Calculated properties

compound & space group & theory & remark & result & measured \\
\hline
Ca2Fe2O5 & Pnma & vdW-DF2 & in its own antiferromagnetic order & total magnetic moment per atom 0.00 Bohr magnetons per atom & - \\
cementite (Fe$_3$C) & - & r2SCAN meta-GGA & - & length of lattice vector a 5.172 Å; cell parameter along the b axis 6.531 Å; cell length c 4.558 Å & a = 5.085, b = 6.736, c = 4.514 Å (20 K, diffraction, on the paper's own axes) \\